compound & symmetry & theory & result & experiment \\
\hline
NbWSi4 & C2/m & DFT-r2SCAN & resistivity–mean free path product along the worst axis 27.8 ×10⁻¹⁶ Ω m² & - \\
Ca2AuIn3 intermetallic & No. 25 & DFT-r2SCAN & mean Bader basin volume V_Bader of Ca 14.9 Å³; mean Bader basin volume V_Bader of Au 31.3 Å³; mean Bader basin volume V_Bader of In 30.7 Å³ & - \\
Hf8ON2 & No. 12 & DFT-r2SCAN & N(E_F) 0.43 per eV per atom & - \\
zirconium cobalt silicide Zr2Co2Si & No. 65 & DFT-r2SCAN & Co quadrupolar coupling constant C_Q (absolute value) 89.0 MHz; max. NQR freq. (Co) 18.9 MHz; V_zz at the Si nucleus -6.56 ×10²¹ V/m²; EFG asymmetry parameter η at the Si site 0.76 & - \\
HgGeI2 & R3m & r2SCAN+rVV10 & mean Bader basin volume V_Bader of Hg 42.5 Å³; mean Bader basin volume V_Bader of Ge 19.0 Å³; mean Bader basin volume V_Bader of I 40.8 Å³ & - \\
Sr3Co3N5 & P-1 & DFT-r2SCAN & N(E_F) 0.29 per eV per atom & - \\
Ba3ZnO & Pm-3m & r2SCAN+rVV10 & bulk modulus B_0 34 GPa & - \\
potassium uranium hafnium telluride K2U2HfTe6 & No. 12 & DFT-HSE06 & calculated smallest direct gap 0.79 eV & - \\
TlCo2SbCl8 & No. 12 & r2SCAN+U+rVV10 & E_form -1.0 eV per atom & - \\
CsGaSnS4 & P21/m & r2SCAN+rVV10 & energy separation between the two highest valence bands 0.28 eV & - \\
yttrium ruthenium germanide Y2RuGe & No. 11 & DFT-r2SCAN & average Bader charge of Y 1.54 e; average Bader charge of Ru -1.78 e; average Bader charge of Ge -1.30 e & - \\
Cu5Zn intermetallic & No. 189 & DFT-r2SCAN & bulk modulus B_0 154 GPa & - \\
Ba2H3Cl & No. 164 & DFT-r2SCAN & E_form -1.2 eV per atom & - \\
potassium yttrium scandium oxide K4Y3ScO8 & No. 166 & DFT-r2SCAN & K 3p electron count per atom (filled states) 6.0; VBM-referenced center of mass of the occupied K 3p partial DOS -12.23 eV; Y 4d electron count per atom (filled states) 1.2; VBM-referenced center of mass of the occupied Y 4d partial DOS -1.67 eV; Sc 3d electron count per atom (filled states) 1.2; VBM-referenced center of mass of the occupied Sc 3d partial DOS -1.55 eV & - \\
niobium rhodium telluride NbRhTe5 & No. 63 & r2SCAN+rVV10 & V_zz at the Rh nucleus -4.00 ×10²¹ V/m²; EFG asymmetry parameter η at the Rh site 0.90; V_zz at the Nb nucleus -3.09 ×10²¹ V/m²; EFG asymmetry parameter η at the Nb site 0.15; Nb quadrupolar coupling constant C_Q (absolute value) 23.9 MHz; max. NQR freq. (Nb) 3.97 MHz & - \\
cesium sodium vanadium chloride CsNaVCl6 & No. 5 & DFT-HSE06 & calculated smallest direct gap 2.46 eV & - \\
K3VTe4 & I-43m & r2SCAN+rVV10 & effective mass of electrons 1.10 m0 & - \\
V14WFe intermetallic & No. 65 & DFT-r2SCAN & E_form 0.0 eV per atom & - \\
iron titanium telluride FeTi3Te6 & No. 148 & DFT-r2SCAN & Fe spin moment magnitude (with SOC) 3.27 μB; Ti spin moment magnitude (with SOC) 0.58 μB; net μ_spin (SOC) 1.86 μB per formula unit & - \\
rubidium magnesium protactinium oxide Rb3Mg2PaO6 & No. 12 & DFT-HSE06 & calculated bandgap energy 5.0 eV & - \\
Ba6In2OF & No. 225 & r2SCAN+rVV10 & spectral reflectance R(λ) at 450 nm 34 %; spectral reflectance R(λ) at 550 nm 43 %; spectral reflectance R(λ) at 633 nm 45 %; spectral reflectance R(λ) at 650 nm 46 % & - \\
α-PtO2 & No. 186 & r2SCAN+rVV10 & mean Bader basin volume V_Bader of Pt 13.2 Å³; mean Bader basin volume V_Bader of O 10.8 Å³ & - \\
Mn2Pd4GaSn intermetallic & No. 166 & DFT-r2SCAN & mean atomic volume 15 Å³ per atom & - \\
LuMn2Ge2 & I4/mmm & DFT-r2SCAN & largest sphere-integrated spin magnetic moment 3.37 μB & ordered moment 2.32 μB (polycrystal, for Mn, 2 K, neutron powder diffraction) \\